With HSE06, we obtain for epsilon-FeO(OH) in Pmn21 a calculated least direct gap of 3.27 eV.
Calculations on monoclinic Ba1 P3 in C2/m, no. 12 with r2SCAN yield a volume of 24.7 Å³ per atom.
Calculations on cubic tungsten trifluoride in Pm3̄m, no. 221 (transition: Néel) with r²SCAN+U+rVV10 fit to orders, Monte Carlo yield a Néel temperature by the fit to orders of 319 K.
Calculations on hexagonal Ag1 Hg3 La2 in P6/mmm, no. 191 with r2SCAN yield a density of 10.53 g/cm³, a cohesive energy of 2.55 eV/atom and a states at Fermi level of 0.53 per eV per atom.
With r²SCAN+rVV10, we obtain for orthorhombic C1 F2 Sc2 in Cmce, no. 64 a net magnetic moment of 0.00 μB per atom.
With PBE+U, we obtain for Ac2NiPdO6 in R-3 a density of 9.01 g/cm³.
With the Hubbard-I limit (on PBEsol, with multiplets scaled to measurement), we obtain for tetragonal Eu1 Na5 O4 in P4̄2m, no. 111 a charge-transfer energy from the filled bands to the 4f shell of 2.85 eV and a valence of the lanthanide in the Hubbard-I limit of 3.
Calculations on Mn2O(PO4) in C2/c with r²SCAN+U yield a volume of 11.6 Å³ per atom.
With HSE06, we obtain for Rb2AgBiBr6 in Fm-3m a net magnetic moment of 0.00 μB per atom.
With PBE, we obtain for monoclinic Lu1 O3 Y1 in Cm, no. 8 (compare: mixture) a volume in PBE of 13.60 Å³ per atom and a formation energy in PBE of -3.503 eV per atom.
With r²SCAN+U, we obtain for rhombohedral Al2 Co1 Cs2 O5 in R3̄m, no. 166 a net magnetic moment of 0.00 μB per atom.
Calculations on tetragonal Cu1 F4 Rb1 in I4/mcm, no. 140 with HSE06 yield a volume of 14.7 Å³ per atom.
Calculations on cubic Cu3 La3 Sb4 in I4̄3d, no. 220 with the Wannier-Mott model (on r²SCAN's masses and permittivity) yield a calculated binding energy of the exciton that the optical gap counts of 0.01 eV.
With r2SCAN, we obtain for rhombohedral Cr1 Cu1 F6 in R3̄, no. 148 a calculated least direct gap of 0.38 eV.
Calculations on hexagonal Cl5 Mn2 Rb1 in P6/mmm, no. 191 with r²SCAN+U yield a density of 2.05 g/cm³ and an energy above competing phases of 275 meV/atom.
Calculations on orthorhombic Ce1 Mn1 Ru2 Si2 in Cmmm, no. 65 with r2SCAN yield a volume of 16.3 Å³ per atom.
With HSE06, we obtain for AgBi2SbO6 in R3 a calculated band gap of 3.87 eV.
With r2SCAN, we obtain for monoclinic mercury telluride in P2/c, no. 13 a formation energy of -0.15 eV per atom. Measurements on HgTe (F-43m) find a formation enthalpy of -7.6 kcal/mol (298 K).
Calculations on NaCl-type silver iodide with HSE06 yield a calculated least direct gap of 3.43 eV. In the lab, AgI (wurtzite, P63mc) shows a band gap of 2.8 eV (300 K).
With PBEsol+DMFT at 600 K with U = 5.2 eV and a fixed double counting, we obtain for cubic Cr1 Rh6 V1 in Fm3̄m, no. 225 (u: 5.2, double counting: fixed, kelvin: 600) a magnetic ions' share of the states at the poorer edge of the gap by DMFT, taken as 0 if there is no gap or a wide band sets it of 0.0 %.
Calculations on hexagonal Bi1 Cl6 Na1 Pb1 in P6̄, no. 174 with DD-RSH-CAM with spin-orbit coupling yield a calculated excess of the least direct gap over the band gap by DD-RSH-CAM of 0.05 eV.
Calculations on trigonal In3 Li7 O8 in P3̄m1, no. 164 with r2SCAN yield a net magnetic moment of 0.00 μB per atom.
Calculations on tetragonal K4 O5 Rh1 in I4, no. 79 with HSE06 yield a calculated band gap of 2.19 eV.
With PBE, we obtain for Ba2ZnN2 in I4/mmm a volume of 22.9 Å³ per atom. In the lab, Ba2ZnN2 (I4/mmm) shows a volume of 22.51 Å³/atom (diffraction).
With HSE06, we obtain for SiHS in R-3 a calculated band gap of 4.12 eV.
Calculations on orthorhombic B4 O12 Si3 in Cmc2₁, no. 36 with r2SCAN yield a volume of 23.7 Å³ per atom.
With r2SCAN, we obtain for Y2Mg4Ga2Si in Amm2 a density of 3.81 g/cm³, a cohesive energy of 3.25 eV/atom and a states at Fermi level of 0.20 per eV per atom.
With the RPA on formation and cohesion (on PBEsol's orbitals), we obtain for orthorhombic Pt1 Zr1 in Pnma, no. 62 (remark: from hcp Zr) a formation energy by the RPA of -1.12 eV per atom. When Pt1 Zr1 (Cmcm) is measured, the formation enthalpy is -190 kJ/mol.
With r²SCAN+U, we obtain for Na5Cu2Ni3O10 in P-1 a calculated least direct gap of 0.74 eV.
With r²SCAN+rVV10, we obtain for cubic Al1 Pt1 Zn3 in P2₁3, no. 198 a volume of 14.4 Å³ per atom.
With r²SCAN+rVV10, we obtain for TiVI6 in Fdd2 a net magnetic moment of 0.38 μB per atom.
Calculations on hexagonal Be1 Pd3 Sc3 Si2 in P6̄2m, no. 189 with r2SCAN yield a net magnetic moment of 0.00 μB per atom.